DFT results

Formula; Symmetry; System; experiment; Theory; Result
ordered Pb2Cd0.5Hg0.5S2Se; No. 1; -; -; DFT-r2SCAN; mean distance from Hg to its 4 nearest neighbours 2.655 Å
gray elemental selenium; -; -; smallest direct gap 1.95 eV (at an unstated temperature); LDA (VWN); calculated smallest direct gap 0.940 eV
K2Li4BiAs; Pmm2; -; -; Hartree-Fock; calculated band gap 5.17 eV
SnGe2S5Te; No. 1; lattice parameters set to Hf2SnS5Te values; -; HISS+SOC; calculated smallest direct gap 1.232 eV